Within PET-MAD-S 1.6 (machine-learned potential), A15 V3Sn is found to have a volume of 15.0 Å³ per atom. In experiments on it, the volume is 15.23 Å³/atom (diffraction).
Within PET-MAD-S 1.6 (machine-learned potential), Mg4ZnCdO6 [C2] (uniaxial strain ∥ [010]: +1%) is found to have an energy relative to the unstrained cell of 0.816 meV/atom and a uniaxial stress, positive in tension of 2.488 GPa.
rhombohedral S was studied in r2SCAN, where its calculated band gap equals 2.50 eV. As measured, S (native sulfur, Fddd) has a band gap of 2.6 eV (approximate).
Si7C [Pm] was studied in GFN1-xTB (tight binding), where its volume equals 18.9 Å³ per atom.